tetragonal RhNiLaSbP [P4/nmm, no. 129] was studied in r2SCAN, where its average volume per atom equals 18.6 Å3/atom.
Within r²SCAN+rVV10, C2H5N3OS [P21/c] is found to have an average volume per atom of 10.1 Å3/atom. Experimentally, it has a volume of 10.41 Å³/atom (100 K, diffraction).
Within r2SCAN, hexagonal Sn2V [P6_222, no. 180] is found to have an average volume per atom of 20.7 Å3/atom. Experimentally, Sn2V (Fddd) has a volume of 20.24 Å³/atom (diffraction).
tetragonal MnTi4 [I4/m, no. 87] was studied in r2SCAN, where its average volume per atom equals 15.6 Å3/atom.